DFT results

(101) scheelite lutetium orthovanadate surface, 13.5 Å film by TM -> ionization energy 6.1 eV
Hf4SnC2Se in P-6m2 by DFT-PBEsol -> bulk modulus 157 GPa
TiVCrMn in P4mm by SevenNet-0 (machine-learned potential) (remark: without LO-TO splitting) -> highest zone-center phonon frequency 252 cm-1
ordered LiTiPtAl0.25Ga0.75 in I4mm by TM (remark: doubtful: it includes the strain energy of another functional's geometry) -> formation energy -0.5 eV/atom
tetragonal Pt3Al in P4/mbm by DFT (LDA) (remark: doubtful: it includes the strain energy of another functional's geometry) -> formation energy -0.7 eV/atom; vs observed: formation enthalpy = -280 kJ/mol (quoted from the de Boer 1988 and Pretorius 1991 compilations)
(10-10) Sr2MgS3 surface in P-3m1, 10.5 Å film by DFT-r2SCAN -> surface energy 1.0 J/m2
(010) Bi3SeS3 surface in P21/m, 3.8 Å film by DFT-r2SCAN -> surface energy 0.2 J/m2
ScTeI, two-dimensional crystal by DFT-PBEsol -> electron affinity 4.5 eV